β′-Eu2Mo3O12: calculated and measured properties

Volume. Calculations give 17.35 Å³/atom with r2SCAN and 17.36 Å³/atom with r2SCAN+U. Experiment gives 17.17 Å³/atom (300 K, diffraction).